DFT results

formula, space group, functional, remark, result, experimental value
Mn3Ag2Te4, I-42m, r2SCAN+rVV10, -, largest local moment 4.30 Bohr magnetons; μ_0M_s 0.00 T; FM stabilisation energy against the most favourable competing order -210.8 meV per magnetic atom, -
Mn2Na3O5, P-1, r2SCAN+U, the magnetic order is undecided, largest local moment 3.41 Bohr magnetons; μ_0M_s 0.79 T; FM stabilisation energy against the most favourable competing order 0.0 meV per magnetic atom, -
Mn5Se2S3, R-3m, r2SCAN+rVV10, -, largest local moment 4.31 Bohr magnetons; μ_0M_s 0.00 T; FM stabilisation energy against the most favourable competing order -149 meV per magnetic atom, -
MnFeB, Ima2, DFT-r2SCAN, -, largest local moment 2.56 Bohr magnetons; μ_0M_s 1.98 T; magnitude of the spin polarisation of the Fermi-level density of states 6 %; FM stabilisation energy against the most favourable competing order 86 meV per magnetic atom, -
Cr2Mn2LiO8, Imm2, DFT-r2SCAN, -, largest local moment 2.53 Bohr magnetons; μ_0M_s 0.00 T; FM stabilisation energy against the most favourable competing order -6 meV per magnetic atom, -
Ba2ThMoO6, I4/m, DFT-r2SCAN, -, largest local moment 1.04 Bohr magnetons; μ_0M_s 0.00 T; FM stabilisation energy against the most favourable competing order -11 meV per magnetic atom, -
NiCo3, Pm-3m, DFT-r2SCAN, -, largest local moment 1.99 Bohr magnetons; μ_0M_s 1.71 T; magnitude of the spin polarisation of the Fermi-level density of states 67 %; FM stabilisation energy against the most favourable competing order 172 meV per magnetic atom, -
U2N2Se, P-3m1, DFT-r2SCAN, -, largest local moment 1.55 Bohr magnetons; μ_0M_s 0.00 T; magnitude of the spin polarisation of the Fermi-level density of states 0.0 %; FM stabilisation energy against the most favourable competing order -12 meV per magnetic atom, "ordered moment 2.3 μB (for U, 4 K, neutron diffraction)"
NiAs-type MnSe, P63/mmc, DFT-PBE, -, largest local moment 4.04 Bohr magnetons; μ_0M_s 0.00 T; FM stabilisation energy against the most favourable competing order -232 meV per magnetic atom, -
Fe4Ag2Se2S5, C2, DFT-r2SCAN, -, largest local moment 3.38 Bohr magnetons; FM stabilisation energy against the most favourable competing order -485.4 meV per magnetic atom, -
VO2(M1), P21/c, r2SCAN+U, -, largest local moment 0.78 Bohr magnetons; μ_0M_s 0.00 T; FM stabilisation energy against the most favourable competing order -3.9 meV per magnetic atom, -
MnScF6, C2/c, r2SCAN+U, the magnetic order is undecided, largest local moment 3.30 Bohr magnetons; μ_0M_s 0.31 T; FM stabilisation energy against the most favourable competing order 0.0 meV per magnetic atom, -
Fe2ThCAs, Cmcm, DFT-r2SCAN, -, largest local moment 2.41 Bohr magnetons; μ_0M_s 0.00 T; magnitude of the spin polarisation of the Fermi-level density of states 0.0 %; FM stabilisation energy against the most favourable competing order -131 meV per magnetic atom, -
CrKCl3, Pnma, DFT-PBE, -, largest local moment 3.38 Bohr magnetons; μ_0M_s 0.00 T; FM stabilisation energy against the most favourable competing order -11 meV per magnetic atom, -
TcFe2NiO6, R32, r2SCAN+U, -, largest local moment 3.89 Bohr magnetons; μ_0M_s 0.23 T; FM stabilisation energy against the most favourable competing order -211 meV per magnetic atom, -
GaCo4Fe3, P4/mmm, DFT-r2SCAN, -, largest local moment 3.07 Bohr magnetons; μ_0M_s 1.90 T; magnitude of the spin polarisation of the Fermi-level density of states 80 %; FM stabilisation energy against the most favourable competing order 241 meV per magnetic atom, -
FeCsSbBr6, P-1, r2SCAN+rVV10, the magnetic order is undecided, largest local moment 3.58 Bohr magnetons; μ_0M_s 0.15 T; FM stabilisation energy against the most favourable competing order 0.0 meV per magnetic atom, -
Eu2SF2, P-3m1, DFT-r2SCAN, the magnetic order is undecided, largest local moment 6.72 Bohr magnetons; μ_0M_s 1.63 T; FM stabilisation energy against the most favourable competing order 0.0 meV per magnetic atom, -
Fe2Ta, Fd-3m, DFT-r2SCAN, -, largest local moment 2.39 Bohr magnetons; μ_0M_s 1.20 T; magnitude of the spin polarisation of the Fermi-level density of states 41 %; FM stabilisation energy against the most favourable competing order 35 meV per magnetic atom, -
ZnFe2P2, P-4m2, r2SCAN+rVV10, -, largest local moment 2.51 Bohr magnetons; μ_0M_s 0.00 T; magnitude of the spin polarisation of the Fermi-level density of states 0.0 %, -
FeRbSe2, C2/c, DFT-r2SCAN, -, largest local moment 3.36 Bohr magnetons; μ_0M_s 0.00 T; FM stabilisation energy against the most favourable competing order -546 meV per magnetic atom, "ordered moment 2.66 μB (for Fe, moment perpendicular to chain)"
Fe3Ca2NaO9, P-3c1, DFT-r2SCAN, the magnetic order is undecided, largest local moment 2.97 Bohr magnetons; μ_0M_s 0.83 T; magnitude of the spin polarisation of the Fermi-level density of states 62 %, -
Zr3YGdN5, Cm, DFT-r2SCAN, the magnetic order is undecided, largest local moment 6.87 Bohr magnetons; μ_0M_s 0.62 T; magnitude of the spin polarisation of the Fermi-level density of states 2 %; FM stabilisation energy against the most favourable competing order 2 meV per magnetic atom, -
Mn2PrAs3O12, P3, DFT-r2SCAN, 4f moments left out; the magnetic order is undecided, largest local moment 4.23 Bohr magnetons; μ_0M_s 0.00 T; FM stabilisation energy against the most favourable competing order -14 meV per magnetic atom, -